Simulation summary

| Crystal | Symmetry | System | Theory | Remark | Mean atomic volume [Å³ per atom] | observed |
|---|---|---|---|---|---|---|
| ZrPt6Si4 | P-6m2 | - | BEEF-vdW | - | 15.7 | - |
| Nb6VAl | Cmmm | - | r2SCAN | - | 17.2 | - |
| TiSi₄C₅ | P3m1, trigonal | - | SCAN+rVV10 | - | 10.8 | - |
| SnGe₂STe₂ | P3m1, trigonal | at 1 GPa | PBEsol | - | 24.9 | - |
| MnSnF₆ | P-1, triclinic | - | MACE-MPA-0 (machine-learned potential) | not the ground state | 16.6 | MnSnF6 (R-3): volume 14.93 Å³/atom (diffraction) |
| Ti₂HgI₄ | C2/m, monoclinic | - | PBEsol | - | 32.6 | - |
| Sn2TaSe4Te2 | C2/m | -0.5% biaxial strain in the (001) plane | HSE06+D3(BJ) | - | 25.3 | - |
| Ba₂SnGe | Amm2, orthorhombic | - | PBEsol+D3(BJ) | - | 33.4 | - |
| In3BN4 | P-43m | at 9 GPa | HSE06 | - | 11.8 | - |
| LiBeAs | P6₃mc, hexagonal | - | PET-MAD-S 1.6 (machine-learned potential) | - | 13.4 | LiBeAs (P4/nmm): volume 14.57 Å³/atom (diffraction) |
| Cd2SSe | I41/amd | at 2 GPa | r2SCAN+SOC | - | 21.1 | - |
| AlB₄N₅ | R3m, rhombohedral | - | PET-OMAD-S (machine-learned potential) | - | 6.8 | - |
| Na₂BiInS₄ | P2/m, monoclinic | - | PBEsol | - | 22.2 | - |
| Zn₄S₂SeTe | P4mm, tetragonal | - | PBEsol | - | 19.4 | - |
| Zn₃S₂Te | I-4m2, tetragonal | -1.5% uniaxial strain along [001] | PBEsol | - | 21.8 | - |
| CdHgZn₂Se₄ | P3m1, trigonal | at 4 GPa | PET-OMat-S (machine-learned potential) | - | 25.1 | - |
| SrPd₂GaP | I4mm, tetragonal | - | r2SCAN+SOC | - | 18.8 | - |
| La₄PAsSb₂ | P2/m, monoclinic | - | N12 | - | 30.3 | - |
| Na₂ThAs₂ | P-3m1, trigonal | +2.4% biaxial strain in the (11-20) plane | PBEsol | - | 26.7 | - |
| 4H-SiC | P6₃mc, hexagonal | -2.4% biaxial strain in the (0001) plane | PET-OMat-S (machine-learned potential) | - | 10.0 | unstrained SiC (R3m): volume 10.33 Å³/atom (diffraction) |
| Cu2SnS2Te | Imm2 | at 12 GPa | r2SCAN | - | 19.7 | - |
| Sc₂GaSi₂ | P4/mbm, tetragonal | - | HISS | - | 17.1 | - |
| NbB | P21/m | - | rev-vdW-DF2 | - | 11.4 | NbB (Cmcm): volume 11.39 Å³/atom (diffraction) |
| NbW₃ | Immm, orthorhombic | at 6 GPa | SevenNet-0 (machine-learned potential) | - | 16.3 | - |